Calculated properties

We ran DFT-r2SCAN on Cd₂AgZn intermetallic [#99] and found that its calculated band gap is 0.00 eV.
When cadmium titanium carbide (CdTi₂C) [#160] is calculated with DFT-PBEsol, the calculated band gap is 0.00 eV.
When BaIrPdO6 [P312] (-0.8% biaxial strain in the (0001) plane) is calculated with DFT-PBEsol, the calculated band gap is 0.00 eV.
When AgCsAsCl₆ [#5] (uniaxially strained by +1% along [001], zero transverse strain) is calculated with DFT-HSE06, the calculated band gap is 0.00 eV.
We ran PBEsol+DMFT on potassium manganese selenide (KMnSe₂) [#119] and found that its calculated band gap is 0.00 eV.
When SrGaB2O6 [R-3] (-1% biaxial strain in the (0001) plane) is calculated with DFT-r2SCAN, the calculated band gap is 0.00 eV.
In the lab, Cd0.5Zn0.5S0.5Se0.5 (wurtzite, P63mc) shows a band gap of 2.45 eV (film, 300 K, optical transmission). We ran DFT-HSE06 on ZnCdSSe [#115] (fixed MgZnSSe cell) and found that its calculated band gap is 2.26 eV.
In experiments on BeO (P63mc), the band gap is 10.6 eV (wurtzite). We ran DD-r2SCANH on alpha-beryllium oxide and found that its calculated band gap is 11.51 eV.
We ran DFT-HSE06 on MoTiGeC₃ [#156] (-1.6% (0001) biaxial strain) and found that its calculated band gap is 0.00 eV.
When Cs5AuI4 [I4/mmm] is calculated with r2SCAN+D3(BJ), the calculated band gap is 3.20 eV.
When titanium zirconium nickel antimonide (Ti₂ZrNi₄Sb₄) [#121] (+3% shear, axes [100] and [001]) is calculated with DD-r2SCANH+SOC, the calculated band gap is 0.93 eV.
Experimentally, FePt (P4/mmm) has a band gap of 0 eV (metallic, no gap). When FePt (iron platinum) [#51] is calculated with DFT-HSE06, the calculated band gap is 0.00 eV.
We ran optB88-vdW on Al5P2As2Bi [R3m] (-1% biaxial strain in the (0001) plane) and found that its calculated band gap is 0.00 eV.
We ran DFT-PBEsol on Al₂B₃N₄As [#44] (remark: doubtful: the gap is so narrow that the bands may be crossed or inverted) and found that its calculated band gap is 0.11 eV.
When Si0.5Ge0.5 (alloy, amorphous) is measured, the optical gap is 1.45 eV (film, hydrogenated a-Si,Ge:H, about 50 at.% Ge, glow discharge, Tauc plot). When zinc-blende Si₀.₅Ge₀.₅ is calculated with GW (G₀W₀@HSE06), the calculated band gap is 1.28 eV.
We ran DFT-HSE06 on half-Heusler IrNbGe and found that its calculated band gap is 1.29 eV.
We ran DFT-PBEsol on CaZnGa4O8 [F-43m] and found that its calculated band gap is 2.44 eV.
We ran GW (G₀W₀@PBEsol) on B2 rhodium aluminide [#221] (-2% (110) biaxial strain) and found that its calculated band gap is 0.00 eV.
When Sr₂PdAl intermetallic [#160] is calculated with vdW-DF2, the calculated band gap is 0.00 eV.
When InGaAl2Sb4 [Pmm2] is calculated with DFT-r2SCAN, the calculated band gap is 0.77 eV.
When SrAu₂AgAl₂ intermetallic [#164] is calculated with DFT-PBEsol, the calculated band gap is 0.00 eV.
We ran DFT-PBEsol on BaCuSn₂ intermetallic [#166] and found that its calculated band gap is 0.00 eV.
We ran GW (G₀W₀@HSE06) on ordered Sc₀.₅Al₀.₅N [#164] and found that its calculated band gap is 1.55 eV.
When ScRhAu₄ intermetallic [#12] is calculated with TM, the calculated band gap is 0.00 eV.